Computed values

1. Sc5N4P (R-3m), +3% biaxial strain in the (11-20) plane: PBE lattice constant c 43.05 Å, density 3.922 g/cm³, mean distance to the nearest neighbour 2.276 Å, shortest distance from P to its first shell of neighbours 2.712 Å, longest distance from P to its first shell of neighbours 2.725 Å, strain normal to the (11-20) plane -1.917 %
2. Mn2NiTe4 (Fd-3m): PBE (remark: doubtful) density of states within about 0.4 eV of the Fermi level 0.587 states/eV per atom, spin polarisation near the Fermi level 29.68 %, largest spin moment on one atom 3.451 μB
3. AsIn2Sb (P-4m2), with the lattice vectors of In2PSb: HSE03+SOC (remark: doubtful: so small a gap may close between the k-points) calculated band gap 0.09 eV [measured: InAs0.50Sb0.50 (alloy, zinc blende, F-43m): band gap = 0.11 eV (film, 5 K, magneto-infrared transmission)]
4. Ge2PbSn (P-4m2), -1% axial strain in the [001] direction: PBE (remark: doubtful: it includes the strain energy of another functional's geometry) energy relative to the unstrained cell 2.074 meV/atom
5. SiGe5N8 (I-4), -2% biaxial strain in the (001) plane: r2SCAN (remark: doubtful) hole mass (harmonic mean over directions) 1.452 m_e
6. AuBS2 (I-42d): PBE+D3(BJ) (remark: doubtful: it includes the strain energy of another functional's geometry) formation energy -0.16 eV per atom
7. Ba2TiTaO6 (P4/mmm), -2% biaxial strain in the (110) plane: MACE-MPA-0 (machine-learned potential) energy relative to the unstrained cell 10.80 meV/atom, mean in-plane stress, positive in tension -6.582 GPa
8. AsTe (Fm-3m): MS2 (remark: doubtful) density of states within about 0.2 eV of the Fermi level 0.566 states/eV per atom, mean Fermi velocity 14.41 10⁵ m/s
9. Fe3Pd (Fm-3m): PBEsol (remark: doubtful) spin polarisation near the Fermi level -70.18 %
10. Co2NiSi6 (P-3m1): PBE (remark: doubtful: it includes the strain energy of another functional's geometry) formation energy -0.41 eV per atom
11. B4N3Sb (Pmm2): PBE+D3(BJ) volume 13.3 Å³ per atom
12. NiWZr (Imma), alternating spin-up and spin-down (010) planes: PBE net magnetic moment 0.00 μB per atom
13. CoRh (R-3m): PBE+rVV10L calculated band gap 0.00 eV
14. Co3Ru3Ta2 (Pmmm), +6.75% shear, axes [010] and [100]: r2SCAN+rVV10 density of states within about 0.2 eV of the Fermi level 0.984 states/eV per atom
15. L10 NiPt (P4/mmm): AM05 volume 12.7 Å³ per atom
16. iridium monosilicide (P213): PBEsol volume 13.2 Å³ per atom [measured: IrSi (Pnma): volume = 13.99 Å³/atom (diffraction)]